crystal  symmetry  case  method  remark  result  experiment
trigonal scandium indium nitride (ScInN2)  #156  -  SevenNet-0 (machine-learned potential)  -  bulk modulus 135 GPa  -
Ta2VSi6  C222  -  MACE-MPA-0 (machine-learned potential)  -  shear modulus (Hill average) 156.7 GPa; Young's modulus (Hill average) 382.0 GPa  -
orthorhombic Mo-Ag compound MoAg  #51  -  PBE+rVV10L  doubtful: it includes the strain energy of another functional's geometry  energy of formation 0.50 eV per atom  -
hexagonal lanthanum(III) oxide  #164  -  HSE03  -  calculated smallest direct gap 5.250 eV  La2O3 (C-form, Ia-3): optical gap 5.6 eV (film, onset of strong absorption, UV absorption edge)
monoclinic tantalum niobium oxide (Ta3NbO10)  #6  biaxially strained by +3.6% in the (001) plane  PBE  doubtful  hole mass (harmonic mean over directions) 4.629 m_e  -
GaInBN3  Amm2  -  HSE06  -  calculated band gap 1.54 eV  -
hexagonal cadmium selenide  -  -  r2SCAN  -  volume 28.8 Å³ per atom  volume 28.05 Å³/atom (diffraction)
InGa3Al2P6  Cm  -  PET-OMAD-S (machine-learned potential)  -  energy of formation -0.41 eV per atom  -